Simulation summary

- lithium bismuthate [R-3c, rhombohedral], using the LiNbO3 cell parameters: WC calculated Eg^dir 0.897 eV [expt.: unstrained LiBiO3 (Pccn): optical gap 1.7 eV (diffuse reflectance)]
- O4 Si1 Sn1 [I41md, tetragonal]: vdW-DF2 calculated Eg^dir 2.369 eV
- Al2 B1 N3, sheet, biaxially strained in plane by -2%: HSE06@PBE calculated Eg^dir 4.472 eV
- cubic strontium difluoride: HSE03 calculated Eg^dir 8.920 eV
- Hf1 O8 Sn3 [I-42m, tetragonal], at 2.5 GPa: optB88-vdW calculated Eg^dir 2.106 eV
- Al1 Ga3 In2 N6 [Cm, monoclinic], +3% (001) biaxial strain, out-of-plane dimension fixed: HSE06@PBE calculated Eg^dir 1.850 eV
- Ag2 Nb1 O6 Ta1 [Cm, monoclinic]: HSE06@PBE calculated Eg^dir 3.658 eV
- H2 Mg2 O3, sheet: HSE06@PBE calculated Eg^dir 4.229 eV
- wurtzite gallium mononitride [P63mc, hexagonal], using the AlN cell parameters: HSEsol calculated Eg^dir 3.713 eV [expt.: unstrained GaN (hexagonal, P63mc): band gap 3.44 eV (298 K)]
- Mg3ZnO4 [P4/mmm]: DFT (PBEsol) calculated Eg^dir 3.500 eV
- Cd4Se3Te [Pmm2]: DFT (PBEsol) calculated Eg^dir 0.322 eV
- cadmium difluoride [P42/mnm, tetragonal]: PBE0 calculated Eg^dir 5.679 eV [expt.: CdF2 (Fm-3m): smallest direct gap 8.4 eV]
- Br1 Cl2 Pb1 Tl1 [Pmma, orthorhombic], at 1.5 GPa: HSE06@PBE calculated Eg^dir 2.507 eV
- yttrium monoaluminate [R32, rhombohedral]: GW (G0W0 from PBEsol) calculated Eg^dir 6.302 eV
- N2 O1 Ti2 [Cmc21, orthorhombic]: vdW-DF calculated Eg^dir 2.113 eV
- Ba1 Ca1 O6 Zr2 [P4/mmm, tetragonal], initial space group P4/mmm, form 2: DFT (PBE) calculated Eg^dir 3.560 eV